{"formula": "SnGe11", "sg": "P31m, #157", "xc": "r²SCAN", "length of lattice vector a [Å]": 7.016, "length of lattice vector c [Å]": 6.685}
{"formula": "Zn2ZrF8", "sg": "C2/m, #12", "case": "(001) surface plane, slab thickness = 8.5 Å", "xc": "PBEsol", "E_vac − E_VBM [eV]": 8.2}
{"formula": "CoNiCu4", "sg": "P3m1", "case": "(11-20) surface, 5.0 Å film", "xc": "HSE06", "magnetization M [Bohr magnetons per atom]": 0.5}
{"formula": "Pt2CoNiAl6", "sg": "Pm", "xc": "PET-OMat-S (machine-learned potential)", "bulk modulus K [GPa]": 141}
{"formula": "ZrTi3Se12", "sg": "Cm, #8", "xc": "r2SCAN+D3(BJ)", "cell volume per atom [Å3/atom]": 22}
{"formula": "ZrMo2B4", "sg": "Immm, #71", "case": "(100) surface plane, slab thickness = 7.8 Å", "xc": "mBEEF", "work function Φ [eV]": 4.4}
{"formula": "ScFe3", "sg": "R-3m", "case": "Al substituting for Fe (site 2 of 3), 11.1% Al", "xc": "rev-vdW-DF2", "DOS within ~0.4 eV of E_F [states/eV per atom]": 1.038, "DOS spin polarization near E_F [%]": -6.07, "net spin magnetization integrated over the cell [Bohr magnetons]": 10.23, "maximum spin magnetic moment on a single atom [Bohr magnetons]": 1.574}
{"formula": "Hf3ZrRh2", "sg": "P4/mmm, #123", "case": "neutral zirconium-on-hafnium antisite defect (Zr(Hf)) (13-fold site), calculated in a cell of 24 atoms", "xc": "r²SCAN", "DOS within ~0.4 eV of E_F [states/eV per atom]": 0.789}
{"formula": "HfTa5C6", "sg": "P-3m1", "case": "neutral Ta vacancy (site 2 of 3), 48-atom cell", "xc": "MS1", "DOS within ~0.4 eV of E_F [states/eV per atom]": 0.273}
{"formula": "TaNbSnTe6", "sg": "Cm, #8", "xc": "HSE06", "remark": "doubtful: it includes the strain energy of another functional's geometry", "formation energy [eV/atom]": -0.4}
{"formula": "Zr2Sn2S3Se5", "sg": "P3m1", "case": "neutral Sn-on-Se antisite (site 5 of 5), 36-atom cell", "xc": "r2SCAN+rVV10", "remark": "doubtful: the moment doesn't fit the electron count, so bands are partly filled on this k-mesh", "net spin magnetization integrated over the cell [Bohr magnetons]": 2.125, "maximum spin magnetic moment on a single atom [Bohr magnetons]": 0.717}
{"formula": "Zr4InGeN2", "sg": "P-6m2, #187", "xc": "r²SCAN", "DOS within ~0.2 eV of E_F [states/eV per atom]": 0.420}
{"formula": "HfTiSSe3", "case": "neutral Ti-on-Hf antisite in a sheet, 36-atom cell", "xc": "HSEsol", "calculated largest gap near E_F [eV]": 0.630, "calculated energy gap between occupied and unoccupied states [eV]": 0.630}
{"formula": "Zr5Pb3P", "sg": "P63/mcm", "xc": "r2SCAN+rVV10", "DOS within ~0.4 eV of E_F [states/eV per atom]": 0.506}
{"formula": "CuSn2GaO4", "sg": "C2/m, #12", "case": "neutral oxygen-site vacancy (V(O)) (next to 1 Cu, 2 Ga and 1 Sn), calculated in a cell of 32 atoms", "xc": "r²SCAN", "mean outward displacement of first-shell atoms from the defect site [Å]": 0.016, "maximum host-atom displacement Δr_max [Å]": 0.623}
{"formula": "IrPt2B2", "sg": "C2/m, #12", "case": "(100) surface plane, slab thickness = 12.1 Å", "xc": "vdW-DF", "DOS within ~0.2 eV of E_F [states/eV per atom]": 0.444}
{"formula": "MgTl2ZnF6", "sg": "Fm-3m, #225", "case": "copper-on-zinc substitution (Cu(Zn)), 1 of 4 replaced", "xc": "B3PW91", "calculated energy gap between occupied and unoccupied states [eV]": 2.897, "net spin magnetization integrated over the cell [Bohr magnetons]": 1, "maximum spin magnetic moment on a single atom [Bohr magnetons]": 0.860}
{"formula": "Mg2CrCo3S8", "sg": "R-3m, #166", "case": "tin-on-cobalt substitution (Sn(Co)), 1 of 6 replaced", "xc": "PBEsol+SOC", "remark": "not the ground state", "net spin magnetization integrated over the cell [Bohr magnetons]": 6.998, "maximum spin magnetic moment on a single atom [Bohr magnetons]": 2.782, "largest magnitude of the atomic orbital moment μ_L [Bohr magnetons]": 0.021}
{"formula": "Fe4Zn3", "case": "(001) film, about 10 Å thick ({100} on the underlying cubic axes), with In for the outermost Zn", "xc": "LDA", "work function Φ [eV]": 4.4}
{"formula": "YNi3Cu2", "sg": "P6/mmm, #191", "case": "cobalt-on-nickel substitution (Co(Ni)), 1 of 18 replaced", "xc": "PBEsol", "length of lattice vector a [Å]": 4.880, "length of lattice vector c [Å]": 3.914, "mean distance between the dopant and its 8 nearest neighbours [Å]": 2.412, "relative change in volume per atom [%]": 0.002}
{"formula": "Ag2GeS3", "sg": "Cc, #9", "case": "(010) surface plane, slab thickness = 6.0 Å", "lab value": "bulk Ag2GeS3 (Cmc21): smallest direct gap 2.13 eV (powder, UV-vis diffuse reflectance)", "xc": "HSE06", "calculated smallest valence-to-conduction band gap at the same k-point [eV]": 2.477}
{"formula": "SrIrGe3", "sg": "I4mm, #107", "xc": "r²SCAN", "formation energy [eV/atom]": -0.6}
{"formula": "SrAl4O7", "sg": "C2/c", "case": "Mn substituting for Al (site 1 of 2), 1 in 8", "xc": "PBEsol+SOC", "net spin magnetization integrated over the cell [Bohr magnetons]": 3.999, "maximum spin magnetic moment on a single atom [Bohr magnetons]": 3.518, "largest magnitude of the atomic orbital moment μ_L [Bohr magnetons]": 0.007}
{"formula": "HfIrCoAl", "sg": "F-43m, #216", "xc": "PET-OMat-S (machine-learned potential)", "Hill shear modulus [GPa]": 64.54, "modulus of elasticity (Hill average) [GPa]": 173.7, "elastic modulus C11 [GPa]": 238.8, "elastic modulus C12 [GPa]": 162.4, "elastic modulus C44 [GPa]": 91.72, "Poisson's ratio (Voigt–Reuss–Hill average)": 0.346}